DFT results

| formula | space group | case | theory | remark | result | lab value |
|---|---|---|---|---|---|---|
| SnGe3SeTe3 | Cm | neutral Ge-on-Sn antisite, 48-atom supercell, referenced to the pure elements | hybrid DFT (HSE06) | - | energy of formation 0.4 eV | - |
| Pb3S2Te (010) surface | C2/c | thickness t = 19.5 Å | DFT (LDA) | - | ionisation energy 4.8 eV | - |
| Pt2Cu | P63/mmc | (0001) surface, 6.6 Å film | DFT (r2SCAN) | - | mean distance to the closest neighbouring atom 2.629 Å; film thickness (nucleus to nucleus) 4.219 Å; closest atom–atom distance 2.629 Å | - |
| Si8C7Ge | Amm2 | neutral Ge-on-Si antisite (site 1 of 4), calculated in a cell of 32 atoms | r²SCAN+rVV10 | - | theoretical maximum gap around the Fermi energy 0.216 eV; theoretical E_gap (HOMO-LUMO) 0.216 eV | - |
| Sr2Sb2O2Te3 | C2/m | - | DFT-PBEsol | - | heat of formation -1.4 eV/atom | - |
| indium aluminum antimonide In2AlSb3 | Imm2 | - | DFT-PBEsol | - | theoretical Eg 0.2 eV | - |
| La2Pd2Au3 intermetallic | C2/m | (001) surface plane, thickness t = 20.1 Å | DFT (LDA) | - | density of states N(E) averaged over approximately EF ± 0.2 eV 0.461 states/eV per atom | - |
| HfTa2Mn3 intermetallic | P4/mmm | (110) surface plane, thickness t = 4.3 Å | r²SCAN+rVV10 | - | net magnetization 1.0 μ_B/atom | - |
| neodymium thallium sulfide NdTlS2 | R-3m | (11-20) surface plane, thickness t = 4.1 Å | DFT-PBEsol | - | ionisation energy 4.4 eV | - |
| In3GaP3As | P3m1 | neutral vacant P site (next to 4 In), calculated in a cell of 32 atoms | DFT-PBEsol | doubtful | net magnetic moment of the simulation cell (spin only) 0.427 μ_B; largest local spin magnetic moment μ_spin 0.031 μ_B | - |
| gadolinium niobium oxide GdNbO4 | P2/c | - | DFT (r2SCAN) | - | heat of formation -3.4 eV/atom | - |
| cesium zinc tin telluride Cs2ZnSnTe4 | I-42m | - | DFT (LDA) | - | average volume per atom 36 A^3/atom | - |
| wurtzite-derived Mg2PN3 | - | Se atom occupying a P lattice site, 1/6 substitution | hybrid DFT (HSE06) | doubtful | theoretical maximum gap around the Fermi energy 1.726 eV | undoped Mg2PN3 (Cmc21): band gap = 5.3 eV (powder, N K-edge X-ray emission and absorption spectroscopy) |
| Ga4AlP3As2 | R3m | - | DFT-PBEsol | - | average volume per atom 21 A^3/atom | - |
| ScZrRh2 | Fm-3m | - | PET-OMat-S (machine-learned potential) | - | average volume per atom 17 A^3/atom | - |
| Ta6RhPt5 intermetallic | Immm | - | DFT-PBEsol | - | average volume per atom 16 A^3/atom | - |
| NbMn intermetallic | Pm-3m | - | PBEsol+SOC | - | theoretical Eg 0.0 eV | - |
| barium aluminum sulfide BaAl2S4 | P4/nbm | (100) surface plane, thickness t = 3.8 Å | SevenNet-l3i5+D3(BJ) (machine-learned potential) | - | E_surf 0.4 J/m² | - |
| tantalum tungsten molybdenum selenide TaWMo2Se8 | Imm2 | Al atom occupying a Mo lattice site, 1/4 substitution | rMS-RPBEl | doubtful: the cells may differ in a second way, such as a distortion that only some of them made, so their differences needn't come from the stated change | density of states N(E) averaged over approximately EF ± 0.4 eV 0.504 states/eV per atom | - |
| SrGa5 | P6/mmm | - | DFT-PBEsol | - | C33 76.94 GPa; C44 24.84 GPa; ν (Hill average) 0.351; polycrystalline longitudinal sound velocity 3.403 km s⁻¹; isotropic aggregate VS 1.632 km s⁻¹; Debye temperature ΘD from the average sound velocity 200.2 K | - |
| vanadium iron sulfide V2FeS4 | Pm | - | DFT (r2SCAN) | - | heat of formation -0.9 eV/atom | - |
| titanium tantalum germanide TiTaGe | I4/mmm | - | DFT-PBEsol | - | lowest ω_opt(Γ) (< 0 if imaginary) 115.6 cm-1 | - |
| copper vanadium oxide CuVO3 | Cm | (010) surface plane, thickness t = 7.8 Å | DFT (r2SCAN) | - | net magnetization 0.1 μ_B/atom | - |
| H6CoN2Cl2 | Imma | neutral N-on-Cl antisite, 44-atom supercell, referenced to the pure elements | hybrid DFT (HSE06) | doubtful: it includes the strain energy of another functional's geometry | energy of formation 4.5 eV | - |
| cubic pyrochlore Ca2Nb2O7 | - | Sr atom occupying a Ca lattice site, 1/8 substitution | evGW0@r²SCAN | - | theoretical maximum gap around the Fermi energy 3.313 eV; theoretical E_gap (HOMO-LUMO) 3.313 eV | undoped Ca2Nb2O7 (phase not stated): band gap = 4.3 eV (powder) |
| YZr2Zn9 | C2/m | Hf substituting for Zr, 1 in 6 | PET-OMat-S (machine-learned potential) | - | energy of substitution 0.3 eV | - |
| zirconium titanium silicide ZrTi6Si4 | R-3m | - | DFT (r2SCAN) | - | heat of formation -0.7 eV/atom | - |
| Nb4SnC2S (11-20) surface | P-6m2 | thickness t = 8.1 Å | HISS | doubtful: it includes the strain energy of another functional's geometry | E_surf 2.2 J/m² | - |
| titanium lead oxide Ti6Pb2O | P-3m1 | (10-10) surface plane, thickness t = 15.4 Å | DFT (LDA) | - | density of states N(E) averaged over approximately EF ± 0.2 eV 1.150 states/eV per atom | - |
| Ta3Pt intermetallic | Pm-3n | - | MACE-MPA-0 (machine-learned potential) | - | ν (Hill average) 0.345; polycrystalline longitudinal sound velocity 4.982 km s⁻¹; isotropic aggregate VS 2.421 km s⁻¹; Debye temperature ΘD from the average sound velocity 314.5 K | - |
| Sr2PbO4-type Cd2SnO4 | - | Re atom occupying a Sn lattice site, 1/4 substitution | DFT (r2SCAN) | - | a-axis length 5.572 Å; b 9.943 Å; unit-cell edge length c 3.194 Å; average distance from the dopant site to its 6 nearest neighbors 2.039 Å; relative variation of the volume per atom -0.348 % | - |
| lanthanum silver cadmium phosphide LaAgCdP2 | P3m1 | neutral Cd-on-La antisite, 45-atom supercell, referenced to the pure elements | DFT-PBEsol | - | energy of formation 4.6 eV | - |